Simulation summary

At the DFT (PBE) level, YScIn2N4 [Fmmm] shows a density ρ of 6.629 g/cm3, an average distance from each atom to its closest neighbor of 2.321 Å, an a-axis length of 6.664 Å, a lattice parameter b of 9.543 Å and a unit-cell edge length c of 13.22 Å.

At the DFT (PBEsol) level, monoclinic AlGaO3 [Cm] (remark: doubtful) shows a hole effective mass (harmonic mean over directions) of 2.987 m0.

At the GFN1-xTB (tight binding) level, monoclinic ordered Ga1.5Al0.5O3 [Cm] (at 2 GPa) shows a cell volume per atom of 10.9 Å^3/atom.

At the PBE+D3(BJ) level, tetragonal tungsten(VI) sulfide [P4/nmm] (at 4.5 GPa) shows an a-axis length of 6.254 Å, a unit-cell edge length c of 5.105 Å, a density ρ of 4.658 g/cm3, an average distance from each atom to its closest neighbor of 2.199 Å, a smallest first-neighbour distance of tungsten of 2.116 Å and a d_max from W to its first coordination shell of 2.282 Å.

According to PET-OMat-S (machine-learned potential), orthorhombic HgInGaS4 [Aem2] has an enthalpy of formation of -0.47 eV atom⁻¹.

According to DFT (PBE), monoclinic titanium orthosilicate [C2] has a hole effective mass (harmonic mean over directions) of 1.587 m0.

At the DFT (PBEsol) level, BaSrTi2O6 [P4mm] (+3% biaxial strain in the (001) plane) shows a cell volume per atom of 12.7 Å^3/atom.

At the DFT (PBE) level, orthorhombic FeCoPt3Ni3 [Pmm2] shows a D(E) averaged from about 0.2 eV below to about 0.2 eV above EF of 1.203 states/eV per atom, a spin polarization around the Fermi energy of -69.10 % and a maximum site-projected spin moment of 3.051 μ_B.

According to SevenNet-l3i5 (machine-learned potential), La2ZnSiO6 [P4/mmm] has a lowest zone-center optical phonon frequency (negative if imaginary) of -273.0 cm⁻¹.

At the DFT (PBEsol) level, BaSi [Cmcm] shows a cell volume per atom of 30.0 Å^3/atom. Experimentally, it has a volume of 30.97 Å³/atom (diffraction).

According to MACE-MPA-0 (machine-learned potential), orthorhombic YPb2TaO6 [Pmm2] has an enthalpy of formation of -2.46 eV atom⁻¹.

At the r2SCAN+D3(BJ)-ATM level, tetragonal BaCaTi2O6 [P4/mmm] (strained +3.6% in shear between [110] and [001]) shows an average electron effective mass of 0.61 m0.

At the DFT (PBE) level, Sn2Si3CGe4 [R3m] (+1.5% biaxial strain in the (0001) plane) shows a cell volume per atom of 22.8 Å^3/atom.

At the DFT (PBEsol) level, orthorhombic CZSiS (under biaxial strain of -3.6% in the (001) plane) shows a mean in-plane normal stress in the tension-positive convention of -6.435 GPa.

At the DFT (PBEsol) level, Al4PSb3 [P-4m2] shows an a-axis length of 4.239 Å, a unit-cell edge length c of 11.96 Å, a density ρ of 3.897 g/cm3, an average distance from each atom to its closest neighbor of 2.572 Å, a smallest first-neighbour distance of phosphorus of 2.455 Å and a d_max from P to its first coordination shell of 2.455 Å.

At the DFT (PBE) level, YVAl6 [Cmmm] (Amm2 order with 80% unlike pairs) (remark: doubtful: it includes the strain energy of another functional's geometry) shows an energy per atom referenced to the I4mm atomic arrangement of 24.72 meV atom⁻¹.